DFT results

Calculations on C₄H₁₂Br₄FeN [F4̄3m] with HSE06+D3 yield a mean atomic volume of 15.5 Å3/atom.
With DFT-PBEsol, we obtain for La2FeHgO6 [R-3] (R-3 order with 57% unlike pairs) a mean atomic volume of 13.1 Å3/atom.
Calculations on In4Ga2Se5S [P3m1] (at 4 GPa) with rev-vdW-DF2 yield a mean atomic volume of 24.9 Å3/atom.
Calculations on YCoAl₂ [Cmcm] with PET-OMat-S (machine-learned potential) yield a mean atomic volume of 17.7 Å3/atom.
With GFN1-xTB (tight binding), we obtain for Cu₆Ge [R3̄m] (at p = 4 GPa) a mean atomic volume of 13.8 Å3/atom.
With DFT-r2SCAN, we obtain for Co₃GeSi [Cmcm] (ferromagnetic order) (remark: doubtful) a mean atomic volume of 11.8 Å3/atom.
With HSE06+D3, we obtain for C₆H₁₆B₂Cl₄N₂ [P1̄] (under biaxial strain of +1.5% in the (001) plane) a mean atomic volume of 10.2 Å3/atom.
Calculations on MnFe3Ge4 [R3] with PET-OMat-S (machine-learned potential) yield a mean atomic volume of 13.0 Å3/atom.
In the lab, C4H12Ag2N4O8Pt (P21/c) at ambient pressure shows a volume of 10.39 Å³/atom (120 K, diffraction). Calculations on C4H12Ag2N4O8Pt [P21/c] (at 0.5 GPa) with r2SCAN+D3(BJ) yield a mean atomic volume of 9.7 Å3/atom.
Calculations on In₂TeSe [Fmmm] (under biaxial strain of -1.5% in the (010) plane) with SCAN+rVV10 yield a mean atomic volume of 29.5 Å3/atom.
Calculations on MgAg2SnTe4 [Aem2] with DFT-HSE06 yield a mean atomic volume of 33.8 Å3/atom.
Calculations on UNi₄Al [F4̄3m] with BEEF-vdW yield a mean atomic volume of 13.8 Å3/atom.
With DFT-r2SCAN, we obtain for Ir₂Ni [P3̄m1] (under biaxial strain of -0.75% in the (112̄0) plane) a mean atomic volume of 13.0 Å3/atom.
Calculations on In₆As₅Sb [P3m1] with DFT-PBEsol yield a mean atomic volume of 29.2 Å3/atom.
With DFT-PBEsol, we obtain for ZnCdHg4S2Se4 [Cm] (+3% biaxial strain in the (100) plane) a mean atomic volume of 27.1 Å3/atom.
Experimentally, ZrO2 (P21/c) has a volume of 11.88 Å³/atom (diffraction). With DFT-r2SCAN, we obtain for ZrO₂ (zirconium oxide) [C2/m] a mean atomic volume of 14.9 Å3/atom.
With MACE-MPA-0 (machine-learned potential), we obtain for Y₂CuAgSe₄ [Pm] (under biaxial strain of -2.4% in the (001) plane) a mean atomic volume of 24.7 Å3/atom.
With DFT-HSE06, we obtain for RbKCuP [P2₁/m] a mean atomic volume of 28.1 Å3/atom.
Measurements on unstrained SrCuSF (P4/nmm) find a volume of 16.94 Å³/atom (diffraction). With PBEsol+D3(BJ), we obtain for SrCuSF [P4/nmm] (-3.6% uniaxial strain along [001]) a mean atomic volume of 15.5 Å3/atom.
Calculations on Ti₂ZrSe₂Te₄ [P3m1] (under biaxial strain of +0.8% in the (0001) plane) with r2SCAN+rVV10 yield a mean atomic volume of 28.1 Å3/atom.
With DFT-PBEsol, we obtain for TaIr6Ni2 [C2/m] a mean atomic volume of 13.7 Å3/atom.
Calculations on CaMg₂AgSi [I4mm] with optPBE-vdW yield a mean atomic volume of 22.5 Å3/atom.
With DFT-r2SCAN, we obtain for Ta₅Nb₃N₆ [C2/m] a mean atomic volume of 11.8 Å3/atom.
Calculations on Na2BaMnP2O8 [P-3m1] with DFT-r2SCAN yield a mean atomic volume of 12.7 Å3/atom.